First-principles data

Formula  Symmetry  Functional  Volume [Å³ per atom]  expt.
Mg2SnS4  Pnma  r²SCAN+rVV10  21.5  -
CdAl₃PbAs₅  R3m  r2SCAN  25.6  -
GdCr₇N₁₆  P6̄m2  r²SCANh  9.3  -
CuNiVO4  Cmcm  r²SCAN+U  10.7  -
Sc3SiTe2  C2/m  r2SCAN  23.9  -
Heusler Co₂VSi  -  r2SCAN  11.2  -
Na2LaNdTe4  Cm  r2SCAN  34.0  -
KNaGaAlF₆  R3m  r2SCAN  13.4  -
CsTi₄W₆In₄  P4/mmm  PBEsol  21.8  -
CsNi12Ge4Te8  P-6m2  r²SCAN+rVV10  23.6  -
Cr₇IrNb₈O₃₂  P1̄  r²SCAN+U  10.7  -
NdCu₃Ni₄O₁₂  Im3̄  r2SCAN  9.3  -
Cs11Sb3O13  P1  r2SCAN  28.0  -
Ba2Fe2O5  P4/mmm  HSE06  14.2  -
KAlTeSe  C2/c  r²SCAN+rVV10  31.3  -
LaPt3Be2  Cmmm  r2SCAN  16.4  -
K₂MgSe₂  Ibam  r²SCAN+rVV10  30.3  -
Y₂Ru₃Si₃  P4/nmm  r2SCAN  17.5  -
NaBiS₂  P4₁2₁2  r2SCAN  24.2  -
Tl2TiF6  P-3m1  r²SCAN+U+rVV10  15.6  -
CsCuSc₂Se₄  Cmcm  r²SCAN+rVV10  24.4  -
Ba₄Sr₁₂LaSbS₁₆  P1̄  r²SCAN+rVV10  29.0  -
monoclinic WO₃  P2₁/c  r²SCAN+U  13.3  volume 13.22 Å³/atom (diffraction)
HfNb3Ge4Sb3Te  P4mm  PBEsol  19.2  -
La₃IrIn₄  I4/mcm  r2SCAN  28.0  -
MnIn₁₇Ga₁₈As₃₅Se  Pm  r²SCAN+rVV10  25.1  -
ZnInBr₃  Pnma  r²SCAN+rVV10  27.0  -
Hf2ZrSn2N2  P63/mmc  r2SCAN  16.6  -
K₉Sb₃H₅Br  P1  r²SCAN+rVV10  29.1  -
Rb₃La₂AuS₄  P2₁/m  r2SCAN  32.6  -
K₁₂Mg₁₁AlTe₁₂SCl₁₁  P1  r²SCAN+rVV10  29.9  -
La₃BiS₆  P2₁/m  r2SCAN  25.8  -